TiV2Cu (F-43m) | rSCAN | electronic DOS in a window of about ±0.2 eV centered on the Fermi energy 1.081 states/eV per atom | average Fermi velocity 2.368 10⁵ m/s
monoclinic MgHg2S3 (Cc), [010] axis strained uniaxially by +3.6% | HSE06 | d_max from Hg to its first coordination shell 2.575 Å | average transverse strain -1.276 %
trigonal MnPt3Ga2 (P-3m1) | WC (remark: not the ground state) | electronic DOS in a window of about ±0.2 eV centered on the Fermi energy 0.432 states/eV per atom | degree of spin polarisation around EF -7.13 % | maximum local spin moment 3.810 μ_B
rhombohedral zinc hexafluorostannate (R-3) | r²SCAN (remark: without LO-TO splitting) | ω_max(Γ) 617 cm-1
hexagonal Ti3IrGa5 (P-62m) | MS-PBEl | theoretical bandgap 0.00 eV
monoclinic Sr2InSbO6 (C2/m) | HSE06 | electron band mass 0.33 m0
δ-Pd2Al3 (P-3m1), +1% equibiaxial strain in (11-20) | r²SCAN | average volume per atom 16.1 Å^3/atom
cubic ordered Cd0.75Hg0.25O (Pm-3m) | r²SCAN (remark: without LO-TO splitting) | ω_max(Γ) 377 cm-1
MgSnGe2O4 (I4mm) | rVV10 (remark: doubtful: the cell and its end members may not have kept one structure) | ΔE_mix vs. I4mm MgSn3O4 and I4mm MgGe3O4 6.961 meV per atom
Ti2TaVGe2 (P-4m2) | PET-MAD-S 1.6 (machine-learned potential) (remark: without LO-TO splitting) | ω_max(Γ) 287 cm-1
trigonal ScY3Ga2N6 (P3m1) | MACE-MPA-0+D3(BJ) (machine-learned potential) | formation enthalpy -1.22 eV per atom
trigonal Ti3MoAl2C2 (P3m1) | r²SCAN (remark: without LO-TO splitting) | ω_max(Γ) 668 cm-1
tetragonal Na2MgSnSe4 (I-4), 1 GPa | HSE06 | theoretical direct gap Eg,dir 2.645 eV
AlAs (P42/mnm), -3.6% uniaxial strain along [110], other dimensions held | LDA | strain energy per atom 9.603 meV per atom | stress along the uniaxial loading direction (positive for tension) -3.571 GPa
trigonal HfTiSnO6 (P312) | PBEsol | hole conductivity effective mass (directional harmonic mean) 1.189 m0 | Voigt–Reuss–Hill shear modulus 105.7 GPa | VRH-averaged elastic modulus E 270.1 GPa | highest phonon frequency at q = 0 for the cell used in the calculation 708.8 cm-1 | ΔE_mix vs. P-31m Ti2SnO6 and P-31m Hf2SnO6 11.18 meV per atom | Poisson's ratio (Hill) 0.278
tetragonal Zr2SiGeO8 (I-4m2), (110)-plane biaxial strain: +2%, cell clamped out of plane | GW (G0W0@HSE06) | theoretical bandgap 6.96 eV
tetragonal indium metal (I4/mmm), +1.6% [110] uniaxial strain, lateral dimensions fixed | r²SCAN | electronic DOS in a window of about ±0.2 eV centered on the Fermi energy 0.410 states/eV per atom | average Fermi velocity 16.33 10⁵ m/s | direction-averaged ωp 10.45 eV | bulk resistivity × MFP, directional mean 7.624 10⁻¹⁶ Ω m² | strain energy per atom 1.521 meV per atom | stress along the uniaxial loading direction (positive for tension) 1.038 GPa; vs observed: unstrained In (I4/mmm): plasma energy 10.9 eV (unrestricted Drude plus two-Lorentz fit)
BaSi2 (P4332), +2% biaxial strain in the (111) plane, other dimensions held | HSE06 | nearest-neighbor distance averaged over all atoms 2.781 Å | shortest bond length from Si to its first coordination sphere 2.461 Å | d_max from Si to its first coordination shell 2.490 Å
tetragonal Sc2HfCu (P4/mmm) | MACE-MPA-0 (machine-learned potential) | average volume per atom 20.0 Å^3/atom
cubic Sr3PBr3 (Pm-3m) | HSE06 | electron band mass 0.41 m0
orthorhombic CoPt2Cu (Pmmm) | r²SCAN (remark: without LO-TO splitting) | ω_max(Γ) 228 cm-1
rhombohedral thallium bismuth ditelluride (R3m) | HSE06 | theoretical bandgap 0.92 eV
BaZn2Ni (R-3m) | HSE12s+SOC | electronic DOS in a window of about ±0.2 eV centered on the Fermi energy 0.551 states/eV per atom | average Fermi velocity 5.428 10⁵ m/s
Mn4Pd4BiSb3 (P-43m) | TM | theoretical bandgap 0.00 eV
monoclinic In2GaAsSb2 (Cm) | WC | electronic DOS in a window of about ±0.2 eV centered on the Fermi energy 0.406 states/eV per atom
tetragonal HfZr4Zn3 (P4/mmm) | PBEsol | elastic stiffness constant C33 124.7 GPa | elastic stiffness constant C44 78.26 GPa | Poisson's ratio (Hill) 0.344 | longitudinal wave speed cL in a polycrystal 4.469 km/s | polycrystalline shear wave velocity 2.177 km/s | elastic Debye temperature θD 273.2 K
In4GaP5 (I-4), -3% uniaxial strain along [100] | HSE06 | average volume per atom 24.3 Å^3/atom
monoclinic Bi3SbS4Te2 (Pm) | rVV10 | theoretical density 6.397 g cm⁻³ | nearest-neighbor distance averaged over all atoms 2.826 Å | unit-cell edge length a 7.288 Å | lattice constant b 4.208 Å | length of lattice vector c 9.881 Å | angle between the a and c axes of the conventional cell 104.1 °
tetragonal Ga2AlAs3 (I-4m2), +1% equibiaxial strain in (001) | r²SCAN | lattice strain perpendicular to the (001) planes -0.904 %
trirutile-type magnesium ditantalate, [110] axis strained uniaxially by -1.6% | HSE06 | theoretical direct gap Eg,dir 4.567 eV | strain energy per atom 3.498 meV per atom | stress along the uniaxial loading direction (positive for tension) -6.221 GPa; vs observed: unstrained MgTa2O6 (P42/mnm): band gap 4.28 eV (absorption edge in optical transmission)
tetragonal Sn4SSe2Te (P4/mmm) | PBEsol | average volume per atom 26.9 Å^3/atom
Be3Zn3S5Se (P3m1) | r²SCAN | static relative permittivity 8.2